First-principles data

Experimentally, FeAl (Pm-3m) has a formation enthalpy of -50 kJ/mol, or -0.26 eV/atom (thermochemical measurement). When FeAl (iron monoaluminide) (R-3m, No. 166) is calculated with PBEsol (remark: not the ground state), the formation energy is -0.15 eV per atom.
When Y2SbTe (Imma, No. 74) is calculated with r2SCAN, the formation energy is -1.52 eV per atom.
When NiAuSn8 (C222, No. 21) ((001) biaxial strain, ε = -3%) is calculated with r2SCAN, the density of states within about 0.2 eV of the Fermi level is 0.371 states/eV per atom and the mean in-plane stress, positive in tension is -4.917 GPa.
When Ba2PdCu3Ga4 (P-4m2, No. 115) is calculated with HSE12s, the calculated band gap is 0.00 eV.
When La2Pd4Al3Si (P-4m2, No. 115) is calculated with optB88-vdW (remark: doubtful), the density of states within about 0.2 eV of the Fermi level is 0.634 states/eV per atom.
We ran LDA on ordered Si0.5Sn0.5 (Fm-3m, No. 225) and found that its formation energy is 0.27 eV per atom.
When Co2WSi3 (P-4m2) (+0.8% biaxial strain in the (001) plane) is calculated with PBEsol, the calculated band gap is 0.18 eV.
Measurements on In (I4/mmm) find a volume of 26.02 Å³/atom (diffraction). We ran MACE-MPA-0 (machine-learned potential) on In (indium metal) (R-3m, No. 166) and found that its volume is 35.2 Å³ per atom.
We ran HSE06 on CoZn (Pmmn, No. 59) (cell parameters taken from PdZn) and found that its magnetic moment is 0.88 μB per atom.
When CrNi3As2 (Ibam, No. 72) (cell parameters taken from CrPd3As2) is calculated with PBEsol, the calculated band gap is 0.00 eV.
Experiment gives C4OS5 (Pc) a = 3.964, b = 11.021 Å (single crystal, 294 K, single-crystal X-ray diffraction, on the paper's own axes). When C4OS5 (Pc) (at 8 GPa) is calculated with HSE06+D3, the lattice constant a is 3.520 Å, the lattice constant b is 9.781 Å, the lattice constant c is 8.197 Å, the density is 2.683 g/cm³, the mean distance to the nearest neighbour is 1.518 Å and the shortest distance from C to its first shell of neighbours is 1.212 Å.
Measurements on GaP (wurtzite, P63mc) find a band gap of 2.13 eV (nanostructure, 4 K). We ran SCAN+rVV10 on wurtzite gallium monophosphide (P63mc, No. 186) (pressure: 4 GPa) and found that its calculated smallest direct gap is 1.808 eV.
We ran r2SCAN+rVV10 on ZnNb2Se6 (C2/m, No. 12) and found that its density of states within about 0.2 eV of the Fermi level is 0.207 states/eV per atom.
We ran r2SCAN+D3(BJ) on HfTe2 (hafnium(IV) telluride) (P63mc, No. 186) ((0001) plane strained biaxially by +1.6%, remaining dimensions unchanged) (remark: doubtful: the gap is so narrow that the bands may be crossed or inverted) and found that its calculated band gap is 0.08 eV.
We ran HISS on C2N2S2Se (Pnma, No. 62) and found that its calculated band gap is 3.73 eV.
We ran r2SCAN on BaAg2AlTe4 (I-42m) and found that its formation energy is -0.74 eV per atom.
We ran MACE-MPA-0 (machine-learned potential) on RbCuMnTe2 (I-4m2) (-2.4% uniaxial strain along [001]) and found that its volume is 29.4 Å³ per atom.
When Pb4HgS3Se2 (I4mm, No. 107) is calculated with PBEsol, the formation energy is -0.44 eV per atom.
When MgHf3N4 (I4/mmm, No. 139) is calculated with MACE-MPA-0 (machine-learned potential), the bulk modulus is 235 GPa.
When Fe2Pd3 (Cmcm, No. 63) (ferromagnetic alignment) is calculated with HSE06, the calculated band gap is 0.00 eV.
As measured, CuBr (F-43m) has a bulk modulus of 39 GPa (zincblende). When zinc blende copper monobromide is calculated with GFN1-xTB (tight binding), the bulk modulus is 51 GPa.
We ran PBEsol on Ni9GaGe2 (I4/mmm, No. 139) (I4/mmm chemical order, 56% hetero-pairs) and found that its formation energy is -0.34 eV per atom.
We ran HSE06+D3 on Ga5H9 (I4mm) (at 2 GPa) and found that its calculated band gap is 2.87 eV.
We ran MN12-SX on LiNbO3-type ZnGeO3 (R3c) and found that its calculated band gap is 3.27 eV.
We ran PET-OMat-S (machine-learned potential) on ordered W0.25Mo0.75 (P21/m, No. 11) (remark: without LO-TO splitting) and found that its highest zone-center phonon is 281 cm⁻¹.
We ran r2SCAN on ZrTiO4 (R-3m) and found that its volume is 10.1 Å³ per atom.
We ran MACE-MPA-0 (machine-learned potential) on Co2MnNi6 (C2/m, No. 12) (remark: without LO-TO splitting) and found that its highest zone-center phonon is 248 cm⁻¹.
We ran HSE06 on Sr2SnH8 (C2/m, No. 12) and found that its calculated smallest direct gap is 3.572 eV, its hole mass (harmonic mean over directions) is 4.472 m_e and its median energy of the optical transitions is 7.406 eV.
We ran PET-OMat-S (machine-learned potential) on Pb2SnZnTe4 (P4/mmm, No. 123) (pressure: 4 GPa) and found that its volume is 29.8 Å³ per atom.
We ran WC on MgFeSn (P4/nmm, No. 129) (90° spiral magnetic order) and found that its magnetic moment is 0.00 μB per atom.
When LaAuCu2 (R3m, No. 160) is calculated with PBEsol, the formation energy is -0.33 eV per atom.
When Pd12AuSn3 (P4/mmm, No. 123) (ε_[001] = -2%, uniaxial) is calculated with PET-OMat-S (machine-learned potential), the energy relative to the unstrained cell is 1.481 meV/atom and the uniaxial stress, positive in tension is -1.393 GPa.